Computed values

MgZn4S5 (I-4) by r2SCAN+D3(BJ)-ATM → ε(0) 7.9
monoclinic Si5Ge (P2_1, No. 4) by PBEsol → ε(0) 26.3
monoclinic Zn3PCl2I (Pm, No. 6) by PBEsol → ε(0) 8.8
orthorhombic AuBO2 (Fmmm, No. 69) by PBEsol (remark: doubtful) → ε(0) 6.4
tetragonal ordered Mg0.5Cd0.5SiAs2 (I-4, No. 82), uniaxial [110] strain of +2.4%, laterally clamped by PBEsol (remark: doubtful) → ε(0) 14.6
rhombohedral Ba3Sc4O9 (R-3, No. 148) by PBEsol → ε(0) 29.6
cubic Ba2GaNbO6 (Fm-3m, No. 225) by PBEsol → ε(0) 32.0
rhombohedral LiThNS (R-3m, No. 166) by PBEsol → ε(0) 16.4
BaSrSc2Te6 (Cm) by PBEsol (remark: doubtful) → ε(0) 19.5
trigonal KAsS2 (P-3m1, No. 164) by PBEsol → ε(0) 164.7
rhombohedral ordered In0.2Al0.8P0.8As0.2 (R3m, No. 160), uniaxial [1-100] strain of +2%, laterally clamped by r2SCAN → ε(0) 10.3
monoclinic SrPbNb2O8 (C2/m, No. 12) by PBEsol → ε(0) 9.0
monoclinic CuAlSSe (Cc, No. 9) by r2SCAN → ε(0) 8.4
hexagonal CsY2TlS4 (P-6m2, No. 187) by PBEsol → ε(0) 15.5
trigonal KCdSbCl6 (P312, No. 149), biaxially strained by -1% in the (0001) plane by PBEsol → ε(0) 10.7
orthorhombic CsNa2H2F (Immm, No. 71) by PBEsol → ε(0) 9.7
orthorhombic ordered RbLiMg0.5Zn0.5Se2 (C222, No. 21) by r2SCAN+D3(BJ)-ATM → ε(0) 8.5
rhombohedral ordered Cs2S0.5Se0.5 (R-3m, No. 166) by PBEsol → ε(0) 7.1
Ba2In2O5 (Ima2), +2% biaxial strain in the (001) plane, other dimensions held by r2SCAN (remark: doubtful) → ε(0) 16.6
tetragonal Sr2ScSbO6 (I4/m, No. 87) by PBEsol → ε(0) 22.3 [experiment: Sr2ScSbO6 (tetragonal): static permittivity = 12.5 (at 1 MHz)]
RbTaO3 (R-3) by PBEsol → ε(0) 9.8 [experiment: RbTaO3 (Pm-3m): static permittivity = 1500 (300 K, LCR meter)]
triclinic Ag2ZnSiSe3S (P1, No. 1) by PBEsol (remark: doubtful) → ε(0) 10.9
rhombohedral CsInO2 (R-3m, No. 166) by PBEsol → ε(0) 14.6
trigonal CsScS2O8 (P-3m1, No. 164) by r2SCAN → ε(0) 6.9
magnesium aluminium oxide spinel, uniaxial [110] strain of +2%, laterally clamped by r2SCAN → ε(0) 8.3 [experiment: unstrained MgAl2O4 (Fd-3m): static permittivity = 8.75 (microwave dielectric measurement)]
rhombohedral ordered Mg0.5Zn0.5Al2O4 (R3m, No. 160) by PBEsol → ε(0) 9.0
orthorhombic Li2H4O2BrI (Pmm2, No. 25), +1% strain applied along the [001] axis by PBEsol (remark: doubtful: two programs disagree under PBEsol) → ε(0) 11.3
triclinic ordered Ba0.5Ca0.5Ge2O5 (P1, No. 1) by r2SCAN → ε(0) 12.2
CuBiS2 (R-3m) by PBEsol → ε(0) 29.2
hexagonal LuAuO2 (P6_3/mmc, No. 194) by PBEsol → ε(0) 12.4
wurtzite gallium monophosphide, P = 1 GPa by PBEsol → ε(0) 12.2 [experiment: GaP (zincblende, F-43m) at ambient pressure: static permittivity = 11.1 (298 K)]
monoclinic SrZn2F6 (C2/m, No. 12), biaxially strained by -2.4% in the (001) plane by PBEsol → ε(0) 8.2